First-principles data

Q: What does LDA give for vacancy-ordered double perovskite caesium hexachloroplatinate?
A: The enthalpy of formation is -1.52 eV/atom.

Task: estimate the PBE0 result for Y2TaNbO7N in P1 (far configuration) (remark: doubtful).
Answer: calculated largest spacing between adjacent energy levels near the Fermi level 2.602 eV

Task: estimate the PBE0 result for a neutral As vacancy in AlAs in I-4m2 (under +1.5% of biaxial strain in the (001) plane, 32-atom cell).
Answer: calculated largest spacing between adjacent energy levels near the Fermi level 1.673 eV and calculated E_gap (HOMO-LUMO) 0.000 eV
As measured, undoped AlAs (F-43m) has a band gap of 2.16 eV.

Task: estimate the MACE-MPA-0 (machine-learned potential) result for InGaAlSbAs2 in C2.
Answer: longitudinal sound velocity v_l (polycrystalline) 4.287 km s⁻¹, S-wave velocity of the polycrystalline material 2.307 km s⁻¹ and Debye temperature Θ_D from the average sound velocity 254.3 K

Q: What does PBEsol give for Cd_{In} in InAl2P3 in P3m1 (-2.4% biaxial strain in the (0001) plane (cubic {111}), 1 in 4 substituted) (remark: doubtful)?
A: The ΔE_sub is 0.71 eV.

Q: What does LDA give for a two-dimensional structure of Sc2F3Br3 in R3 (layer count 2) (remark: doubtful)?
A: The electron affinity is 3.70 eV.

Task: estimate the PET-OMat-S (machine-learned potential) result for CoCu in P63/mmc (remark: without LO-TO splitting).
Answer: highest optical phonon frequency at Γ 267 cm^-1

Task: estimate the PBE+D3(BJ) result for V_{Ga}^0 (site 1 of 4) in Ga4Se3S in Imm2 (32-site supercell).
Answer: mean outward relaxation of the nearest neighbours around the defect -0.267 Å and max. displacement of host atoms 1.345 Å

Task: estimate the PBEsol result for CdAgZn2 in Fm-3m.
Answer: average volume per atom 16.1 Å3/atom

Task: estimate the PBE result for Ga2Al2BiAs3 in Fmm2.
Answer: hole eff. mass (directional harmonic avg.) 0.070 m₀

Task: estimate the PBEsol result for Y2Al4InGaN8 in C2/m.
Answer: average volume per atom 10.5 Å3/atom

Task: estimate the LDA result for the (11-20) surface of Y2ScAlO6 in P-6m2 (3.5 Å film).
Answer: calculated smallest valence-to-conduction band gap at the same k-point 3.565 eV

Task: estimate the PBEsol result for a two-dimensional structure of tungstenite (tungsten disulphide) in P63/mmc (layer count 5).
Answer: electron affinity 4.14 eV
In the lab, WS2 (R3m) shows an electron affinity of 3.62 eV (film, 1 layer, inverse photoemission with UPS).

Task: estimate the r²SCAN result for N_{C}^0 in TiW2CN2 in P-6m2 (24-atom cell, chemical potentials of the pure elements).
Answer: ΔE_f -0.24 eV

Q: What does PBE give for SiSn in P-6m2?
A: The cell parameter a is 4.273 Å, the lattice parameter c is 7.050 Å, the density is 4.374 g cm⁻³, the average nearest-neighbor distance is 2.504 Å and the shortest distance between non-H atoms is 2.383 Å.

Task: estimate the PBE result for the YScInN3(110) surface in I4mm (film thickness 7.1 Å).
Answer: E_vac − E_VBM 3.72 eV